Computed values

Q: What does PET-MAD-S 1.6+D3(BJ) (machine-learned potential) give for trigonal Al8Te4Se3S in P3m1?
A: The volume is 27 Å³ per atom.

Q: What does PBEsol give for tetragonal BaSnO2S in P4/mmm?
A: The volume is 18 Å³ per atom.

Q: What does MACE-MPA-0 (machine-learned potential) give for beta-Y2Si2O7 in C2/m (+1% uniaxial strain along [001])?
A: The volume is 13 Å³ per atom.
Measurements on unstrained Y2Si2O7 (C2/m) find a volume of 12.91 Å³/atom (100 K, diffraction).

Q: What does optB88-vdW give for cubic ZrSiO4 in F-43m?
A: The volume is 24 Å³ per atom.
Experiment gives ZrSiO4 (I41/amd) a volume of 10.97 Å³/atom (diffraction).

Q: What does PBEsol give for orthorhombic BeSiCO in I212121?
A: The volume is 9 Å³ per atom.

Task: estimate the LDA result for trigonal Cd6S3SeTe2 in P3m1 (+3% biaxial strain in the (11-20) plane).
Answer: volume 28 Å³ per atom

Q: What does PBEsol give for CaPd2As2 in I4/mmm (+2% biaxial strain in the (001) plane)?
A: The volume is 19 Å³ per atom.

Task: estimate the PET-OMAD-S (machine-learned potential) result for trigonal InGaBSb3 in P3m1.
Answer: volume 26 Å³ per atom

Task: estimate the PBE result for Pt in Fm-3m.
Answer: volume 16 Å³ per atom
As measured, it has a volume of 15.08 Å³/atom (diffraction).

Q: What does CHGNet 0.3.0+D3(BJ) (machine-learned potential) give for MgAgP in Pnma (+1.5% biaxial strain in the (001) plane)?
A: The volume is 17 Å³ per atom.

Q: What does rigid-ion Morse (force field) give for tetragonal Sr2TiZrO6 in P4/mmm (at 4 GPa)?
A: The volume is 13 Å³ per atom.

Task: estimate the PBEsol result for β-Zr in Im-3m.
Answer: volume 22 Å³ per atom
Experiment gives Zr (Im-3m) a volume of 23.72 Å³/atom (diffraction).

Q: What does PET-OMAD-S (machine-learned potential) give for CsCl-type CsAu (-2% uniaxial strain along [110])?
A: The volume is 36 Å³ per atom.
Experiment gives unstrained CsAu (Pm-3m) a volume of 38.60 Å³/atom (293 K, diffraction).

Task: estimate the PET-MAD-S 1.6 (machine-learned potential) result for monoclinic Sn3GeSi2N8 in Pm (-2.4% biaxial strain in the (001) plane).
Answer: volume 13 Å³ per atom

Task: estimate the MACE-MPA-0 (machine-learned potential) result for tetragonal Ni6TlAlN2 in P4/mmm.
Answer: volume 11 Å³ per atom

Q: What does r2SCAN give for CuO in F-43m?
A: The volume is 11 Å³ per atom.
Experimentally, CuO (C2/c) has a volume of 9.85 Å³/atom (diffraction).

Q: What does SevenNet-l3i5 (machine-learned potential) give for orthorhombic W4Ag3 in Fmm2 (-1.5% uniaxial strain along [001])?
A: The volume is 17 Å³ per atom.

Task: estimate the MACE-MPA-0 (machine-learned potential) result for tetragonal Mo2B in I4/mcm (+2% biaxial strain in the (001) plane).
Answer: volume 12 Å³ per atom
In the lab, unstrained Mo2B (I4/mcm) shows a volume of 12.15 Å³/atom (diffraction).

Task: estimate the SevenNet-0 (machine-learned potential) result for hexagonal diamond Si in P63/mmc.
Answer: volume 21 Å³ per atom
Experiment gives Si (Fd-3m) a volume of 20.02 Å³/atom (300 K, diffraction).

Task: estimate the CHGNet 0.3.0 (machine-learned potential) result for rhombohedral In6WO12 in R-3.
Answer: volume 13 Å³ per atom
In the lab, it shows a volume of 12.19 Å³/atom (diffraction).

Q: What does MS2 give for face-centered cubic Cs?
A: The volume is 121 Å³ per atom.
In the lab, Cs (Im-3m) shows a volume of 111.66 Å³/atom (78 K, diffraction).

Q: What does SevenNet-l3i5 (machine-learned potential) give for hexagonal TiMo2C3 in P-6m2?
A: The volume is 10 Å³ per atom.

Q: What does PBE give for tetragonal CaPd2Ge2 in I4/mmm (+3% biaxial strain in the (001) plane)?
A: The volume is 20 Å³ per atom.

Task: estimate the PBE result for rhombohedral MgZnO2 in R-3m.
Answer: volume 10 Å³ per atom